MoP [P-6m2], -0.8% uniaxial strain along [0001]; AM05; resistivity times mean free path, ρλ (in the basal plane) 12.19 10⁻¹⁶ Ω m²; resistivity times mean free path, ρλ (along c) 8.849 10⁻¹⁶ Ω m²; energy relative to the unstrained cell 1.208 meV/atom; uniaxial stress, positive in tension -3.435 GPa
trigonal NbTiCN [P3m1]; GGA-PBE (remark: doubtful: it includes the strain energy of another functional's geometry); formation energy -0.8 eV per atom
tetragonal NbRuNiAl [P4mm]; MACE-MPA-0 (machine-learned potential); bulk modulus 193 GPa
half-Heusler TiPdGe, at p = 10 GPa; HSE03; calculated band gap 0.9 eV
B1 sodium hydride; GGA-PBE; volume 14 Å³ per atom; vs measured: volume 14.53 Å³/atom (diffraction)
cubic ordered K1.75Na0.25S [P-43m]; DFT-LDA; hole mass (harmonic mean over directions) 2.774 m_e; energy of mixing from Na2S and K2S in the Fm-3m structure 17.44 meV/atom
trigonal ScAgSe2 [P-3m1], (0001) biaxial strain, ε = -0.75%; rev-vdW-DF2; hole mass (harmonic mean over directions) 0.262 m_e; energy relative to the unstrained cell 0.866 meV/atom; mean in-plane stress, positive in tension -0.853 GPa
antifluorite potassium telluride, uniaxial ε_[001] = +2%, ε⊥ = 0; GGA-PBEsol (remark: doubtful); hole mass (harmonic mean over directions) 2.381 m_e
B3 aluminium phosphide, (001) biaxial strain, ε = -3%; GGA-PBEsol; longitudinal speed of sound in a polycrystal 8.055 km/s; transverse speed of sound in a polycrystal 4.291 km/s; elastic Debye temperature 527.6 K; vs measured: unstrained AlP (F-43m): Debye temperature 687 K (300 K)
rhombohedral B4C3 [R-3m]; PET-OMat-S+D3(BJ) (machine-learned potential); formation energy 0.2 eV per atom
cubic Rb2PdF6 [Fm-3m]; PET-MAD-S 1.6 (machine-learned potential); formation energy -2.4 eV per atom
fluorite-type lanthanum dihydride; GGA-PBEsol; density of states within about 0.2 eV of the Fermi level 0.318 states/eV per atom; mean Fermi velocity 5.070 10⁵ m/s; Drude plasma energy (mean over directions) 3.941 eV; resistivity times mean free path, ρλ (mean over directions) 16.75 10⁻¹⁶ Ω m²; vs measured: LaH2 (Fm-3m): plasma energy 3.88 eV (film, ellipsometry)
rock-salt CaSe [Fm-3m]; GGA-PBEsol; hole mass (harmonic mean over directions) 0.377 m_e; shear modulus (Hill average) 34.62 GPa; Young's modulus (Hill average) 85.00 GPa; elastic constant C11 118.3 GPa; elastic constant C12 18.84 GPa
rhombohedral calcium titanium oxide (CaTiO3) [R-3]; PBE0; calculated band gap 6.1 eV; vs measured: CaTiO3 (perovskite): band gap 3.5 eV (approximate value)
Ta2MoB6 [R-3m]; GGA-PBE (remark: doubtful: the cell and its end members may not have kept one structure); energy of mixing from TaB2 and MoB2 in the P6/mmm structure 4.938 meV/atom
tetragonal niobium arsenide (NbAs) [I4_1md]; GGA-PBEsol (remark: without LO-TO splitting); highest zone-center phonon 274 cm⁻¹; vs measured: highest zone-centre phonon 268 cm⁻¹ (at room temperature, by Raman spectroscopy, on a single crystal)
rutile ZnF2 [P42/mnm], at 3 GPa; AM05; volume 11 Å³ per atom; vs measured: ZnF2 (P42/mnm) at ambient pressure: volume 11.55 Å³/atom (diffraction)
marcasite FeS2 [Pnnm], +1.5% uniaxial strain along [001]; LAK; calculated smallest direct gap 1.698 eV
SrHgO2 [R-3m]; GGA-PBEsol (remark: doubtful); mean lattice thermal conductivity at 300 K 11.16 W/(m K); lattice thermal conductivity along the c axis at 300 K 14.86 W/(m K); mean lattice thermal conductivity at 300 K with a single isotope of each element 11.26 W/(m K)
cubic YAg2Sn [Fm-3m], cell parameters taken from YPd2Sn; optB88-vdW; density of states within about 0.2 eV of the Fermi level 0.315 states/eV per atom
cubic antiperovskite Sr3PbO; GGA-PBEsol; volume 27 Å³ per atom; vs measured: volume 27.32 Å³/atom (diffraction)
cubic Nb6SnPb [Pm-3]; r²SCAN; density 9.713 g/cm³; mean distance to the nearest neighbour 2.707 Å; lattice constant a 5.325 Å; mean distance from Sn to its 12 nearest neighbours 2.967 Å; mean distance from Pb to its 12 nearest neighbours 2.987 Å
α-tin, under biaxial strain of +3% in the (001) plane, other dimensions fixed; GGA-PBEsol; density of states within about 0.2 eV of the Fermi level 0.104 states/eV per atom; energy relative to the unstrained cell 16.62 meV/atom; mean in-plane stress, positive in tension 2.377 GPa
c-boron arsenide, -2.25% [110] uniaxial strain; GGA-PBEsol; density 5.309 g/cm³; mean distance to the nearest neighbour 2.048 Å; shortest distance from B to its first shell of neighbours 2.048 Å; longest distance from B to its first shell of neighbours 2.067 Å; mean transverse strain 0.313 %; vs measured: unstrained BAs (zincblende, F-43m): density 5.22 g/cm³ (300 K)
cubic Sc3In [Pm-3m]; PET-OMAD-S (machine-learned potential); longitudinal speed of sound in a polycrystal 4.881 km/s; transverse speed of sound in a polycrystal 2.914 km/s; elastic Debye temperature 342.0 K; vs measured: Sc3In (P63/mmc): Debye temperature 343 K (from elastic constants, sound velocity)
NiSi2 [Fm-3m]; GGA-PBE; volume 13 Å³ per atom; vs measured: volume 13.17 Å³/atom (diffraction)
tetragonal Na2HCl [P4/mmm]; rSCAN (remark: doubtful); electron effective mass 0.44 electron masses
magnesia (MgO), [001], [110] shear strain component = +1.12%; PET-MAD-S 1.6 (machine-learned potential); energy relative to the unstrained cell 0.579 meV/atom; shear stress 1.773 GPa
tetragonal sodium iron arsenide (NaFeAs) [P4/nmm]; PET-OMAD-S (machine-learned potential) (remark: without LO-TO splitting); highest zone-center phonon 304 cm⁻¹; vs measured: highest zone-centre phonon 281 cm⁻¹ (single crystal, polarised Raman scattering)
antifluorite Rb2S [Fm-3m], +1.6% biaxial strain in the (001) plane; GGA-PBEsol; longitudinal speed of sound in a polycrystal 3.034 km/s; transverse speed of sound in a polycrystal 1.639 km/s; elastic Debye temperature 161.9 K
cubic CuRh3 [Pm-3m]; GGA-PBEsol; volume 13 Å³ per atom
monoclinic Mg3SbAs [C2/m]; GGA-PBEsol; bulk modulus 49 GPa